First-principles data

| formula | space group | system | functional | result | measured |
|---|---|---|---|---|---|
| CeRuSn | C2/m, No. 12 | - | r²SCAN | cell length a 11.83 Å; lattice parameter b 4.826 Å; cell parameter along the c axis 5.002 Å; calculated density 8.707 g cm⁻³; mean nearest-neighbour distance 2.412 Å; cell angle beta (conventional cell) 106.0 ° | a = 11.565, b = 4.759, c = 10.222 Å (monoclinic CeCoAl-type superstructure, doubled along c, single crystal, 325 K, single-crystal x-ray diffraction, on the paper's own axes) |
| CdI2-type TiTe2 | - | - | rev-vdW-DF2 | cell length a 3.753 Å; cell parameter along the c axis 6.519 Å | a = 3.766 Å (CdI2 type) |
| Mn2ZnC | P63/mmc | N substituting for C, 12.5% N | GGA-PBEsol | cell length a 2.817 Å; cell parameter along the c axis 12.41 Å; doped-site bond distance d_avg, averaged over the 6 nearest neighbours 1.918 Å; change in average atomic volume 0.029 % | - |
| RbK5P2 | P3m1, No. 156 | - | HSE | cell length a 5.715 Å; cell parameter along the c axis 10.22 Å; calculated density 1.970 g cm⁻³; mean nearest-neighbour distance 3.338 Å; smallest interatomic separation 3.300 Å | - |